Computed values

DFT (LDA) predicts that ScZrRuAu in P4mm (on the lattice of ScZrRuRh) has a calculated E_gap of 0.00 eV.

DFT (r2SCAN) predicts that Ga2AlNP2 in No. 119 (-3% uniaxial strain along [001]) has a length of lattice vector a of 3.685 angstrom, a lattice parameter c of 14.90 angstrom, a density of 3.979 g/cm^3, a mean NN distance of 2.189 angstrom, a minimum distance from P to its nearest neighbors of 2.305 angstrom and a longest P bond length in the first coordination shell of 2.309 angstrom.

r2SCAN+rVV10 predicts that SnMoS4 in Cm has a volume per atom of 20.5 Å³ per atom.

vdW-DF-cx predicts that ordered Cd0.25Hg0.5Zn0.25S in No. 160 (remark: doubtful: it includes the strain energy of another functional's geometry) has a formation enthalpy of -0.47 eV/atom.

TASK gives Pt2P3N in P21 (-4.5% uniaxial strain along [010], other dimensions held) a calculated E_gap of 0.46 eV.

Measurements on ScP (Fm-3m) find a formation enthalpy of -343 kJ/mol (298 K, Knudsen effusion at 1767-2209 K). TM gives B1 ScP a formation enthalpy of -1.54 eV/atom.

WC gives AsNbO4 in No. 36 (remark: doubtful: it includes the strain energy of another functional's geometry) a formation enthalpy of -1.97 eV/atom.

DFT (LDA) gives Cu4TiTe4 in I-42m (-0.75% uniaxial strain along [110]) a calculated E_gap of 0.88 eV.

DFT (r2SCAN) predicts that YMn2Sn2 in No. 139 (remark: not the ground state; without LO-TO splitting) has a maximum zone-center phonon frequency (no LO-TO splitting) of 208 cm-1.

SevenNet-l3i5+D3(BJ) (machine-learned potential) predicts that AgGa4AlS8 in No. 111 (on the lattice of AgGa4AlSe8) (remark: without LO-TO splitting) has a maximum zone-center phonon frequency (no LO-TO splitting) of 422 cm-1.

r2SCAN+D3(BJ) gives BeCdSn2P4 in I-4 a calculated E_gap of 1.19 eV.

DFT (r2SCAN) predicts that rock-salt InSe in Fm-3m (+2.25% biaxial strain in the (001) plane) (remark: doubtful: the k-mesh, or the interpolation on it, may be too coarse) has a mean NN distance of 2.857 angstrom, a minimum distance from Se to its nearest neighbors of 2.857 angstrom and an ε_zz (z normal to the (001) plane) of -2.533 %.